Experiment gives PdS2 (Pbca) a volume of 18.99 Å³/atom (diffraction). Calculations on 1T-PdS$_{2}$ (space group #164) with DFT (LDA) yield a volume of 16 Å³/atom.
With PET-OMAD-S (machine-learned potential), we obtain for MgAg$_{2}$Sc (space group #225) (biaxially strained by -2.4% in the (110) plane) a volume of 18 Å³/atom.
Experiment gives ZnNi (P4/mmm) a volume of 12.19 Å³/atom (diffraction). Calculations on beta1-ZnNi (space group #123) with MS2 yield a volume of 11 Å³/atom.
In experiments on unstrained MnLiO2 (Pmmn), the volume is 9.17 Å³/atom (diffraction). Calculations on MnLiO$_{2}$ (space group #2) (biaxially strained by -4.5% in the (001) plane) with DFT-PBE yield a volume of 9 Å³/atom.
Calculations on TiZrBa$_{2}$O$_{6}$ (space group #123) (under 8 GPa) with DFT-PBEsol yield a volume of 13 Å³/atom.
Calculations on FeMoB$_{8}$ (space group #12) (-1.5% [010] uniaxial strain) with DFT-PBE yield a volume of 8 Å³/atom.
Measurements on Al2Cu (I4/mcm) find a volume of 14.96 Å³/atom (diffraction). Calculations on Al2Cu (space group P4/mmm) with MACE-MPA-0 (machine-learned potential) yield a volume of 17 Å³/atom.
With Stillinger-Weber (force field), we obtain for Hg$_{5}$Se$_{4}$Te (space group #119) (-3% [001] uniaxial strain) a volume of 29 Å³/atom.
With DFT-PBE, we obtain for MnCuPtGa (space group F-43m) a volume of 14 Å³/atom.
In the lab, WN (P-6m2) shows a volume of 10.23 Å³/atom (diffraction). Calculations on WN (space group #12) with DFT-PBE yield a volume of 12 Å³/atom.
With DFT-PBEsol, we obtain for Cs3BrI2 (space group C2/m) (+1% biaxial strain in the (010) plane) a volume of 44 Å³/atom.
With DFT-PBEsol, we obtain for Ni$_{5}$CoO$_{6}$ (space group #164) a volume of 9 Å³/atom.
Calculations on SrBaO$_{2}$ (space group #166) with DFT-PBEsol yield a volume of 19 Å³/atom.
Calculations on ScInCs$_{2}$BrCl$_{5}$ (space group #107) with DFT-PBE yield a volume of 36 Å³/atom.
With MACE-MPA-0 (machine-learned potential), we obtain for tetragonal SmCo2Ge2 (space group I4/mmm) ((001) biaxial strain, ε = -1.6%) a volume of 16 Å³/atom.
With DFT-PBE, we obtain for Sb$_{5}$As$_{3}$ (space group #160) a volume of 28 Å³/atom.